Crystal; Space group; System; Method; Mean atomic volume [Å3/atom]; measured
La₂LuFeO₆; P4/mmm, #123; at 5 GPa; MACE-MPA-0 (machine-learned potential); 13; -
ordered Mg₀.₅Zn₀.₅SiO₃; C2/c, #15; -; SevenNet-0 (machine-learned potential); 14; -
BaMoS₄; I4₁/a, #88; -1% axial strain in the [001] direction; PBEsol; 27; -
RuSi₂; Fm3̄m, #225; -; r²SCAN+rVV10; 15; -
delafossite-type CuTaN₂; -; +2.4% (0001) biaxial strain; PBEsol; 13; unstrained CuTaN2 (R-3m): volume 12.38 Å³/atom (293 K, diffraction)
PtCoOSe; R3m, #160; -2.4% (101̄0) biaxial strain; PBE; 14; -
ordered GaP₀.₈₇₅As₀.₁₂₅; F4̄3m, #216; +1.5% (111) biaxial strain; PET-OMat-S (machine-learned potential); 22; -
MgCdHF3; Cmcm; at 6 GPa; PBEsol; 12; -
SnGe₂S₃; P4/mmm, #123; -; MACE-MPA-0 (machine-learned potential); 22; -
CoNiCu; I4mm, #107; -; PBE; 11; -
Pb₂GaBiO₆; P4/mmm, #123; -; PET-OMat-S (machine-learned potential); 14; -
ZrNbSi₄; Amm2, #38; -; PET-MAD-S 1.6 (machine-learned potential); 16; -
GeZr₂TiO₈; I4̄, #82; -; SevenNet-0 (machine-learned potential); 11; -
PdNiSi₂; P2₁, #4; -1.5% axial strain in the [001] direction; LDA; 12; -
Li₂PbO₃; C2/c, #15; -; PBEsol; 11; -
rutile HfO2; P42/mnm; -; PBE; 13; HfO2 (P21/c): volume 11.53 Å³/atom (diffraction)